Volume: theory against experiment

CsAl(NH2)4 (P4/n)
- calculated, r2SCAN+rVV10: 10.16 Å³/atom
- lab: 10.94 Å³/atom (diffraction)
- lab: 11.03 Å³/atom (diffraction)

C6H12MnN8O2 (C2/c)
- calculated, r2SCAN+rVV10: 9.45 Å³/atom
- lab: 10.11 Å³/atom (99 K, diffraction)

CeTe2O6 (P21/c)
- calculated, DFT-r2SCAN: 15.47 Å³/atom
- lab: 15.12 Å³/atom (diffraction)

Na3InSb2 (P21/c)
- calculated, r2SCAN+rVV10: 28.07 Å³/atom
- lab: 28.38 Å³/atom (diffraction)

Ca5Hg3 (I4/mcm)
- calculated, r2SCAN+rVV10: 30.11 Å³/atom
- calculated, DFT-r2SCAN: 30.67 Å³/atom
- calculated, DFT-PBE: 31.37 Å³/atom
- lab: 30.81 Å³/atom (diffraction)

Na3Cr2P3S12 (P21/c)
- calculated, DFT-r2SCAN: 24.02 Å³/atom
- lab: 23.59 Å³/atom (diffraction)

C15 PuRu2
- calculated, DFT-PBE: 17.67 Å³/atom
- calculated, DFT-PBEsol: 16.85 Å³/atom
- calculated, DFT-r2SCAN: 17.8 Å³/atom
- lab: 17.38 Å³/atom (diffraction)

Ca3CrN3 (Cmcm)
- calculated, DFT-PBEsol: 14.99 Å³/atom
- calculated, DFT-r2SCAN: 15.42 Å³/atom
- calculated, DFT-PBE: 15.62 Å³/atom
- lab: 15.72 Å³/atom (diffraction)

C10H6CuN4NiS4 (P42/mmc)
- calculated, r2SCAN+rVV10: 14.23 Å³/atom
- lab: 14.45 Å³/atom (298 K, diffraction)

AgCu(NH3)4(SCN)3 (C2/m)
- calculated, r2SCAN+rVV10: 11.25 Å³/atom
- lab: 12.01 Å³/atom (298 K, diffraction)

C7H5BrClNO2 (P1)
- calculated, r2SCAN+rVV10: 12.05 Å³/atom
- lab: 12.95 Å³/atom (298 K, diffraction)

NaMgSb (P4/nmm)
- calculated, DFT-HSE06: 27.31 Å³/atom
- calculated, DFT-PBE: 27.88 Å³/atom
- calculated, DFT-PBEsol: 27.03 Å³/atom
- lab: 27.57 Å³/atom (diffraction)

RbInSe2 (C2/c)
- calculated, HSEsol: 32.88 Å³/atom
- calculated, r2SCAN+rVV10: 33.1 Å³/atom
- calculated, DFT-r2SCAN: 34.07 Å³/atom
- lab: 32.77 Å³/atom (diffraction)

VO2(M1) (P21/c)
- calculated, r2SCANh: 9.79 Å³/atom
- calculated, r2SCAN+U: 9.88 Å³/atom
- calculated, DFT-r2SCAN: 9.73 Å³/atom
- lab: 9.84 Å³/atom (diffraction)
- lab: 9.79 Å³/atom (diffraction)

troilite (FeS)
- calculated, r2SCAN+rVV10: 14.84 Å³/atom
- calculated, DFT-r2SCAN: 15.07 Å³/atom
- lab: 15.10 Å³/atom (diffraction)
- lab: 15.09 Å³/atom (diffraction)

Ca5Sb3 (P63/mcm)
- calculated, DFT-PBEsol: 29.78 Å³/atom
- calculated, DFT-r2SCAN: 30.96 Å³/atom
- calculated, DFT-PBE: 31.13 Å³/atom
- lab: 31.02 Å³/atom (diffraction)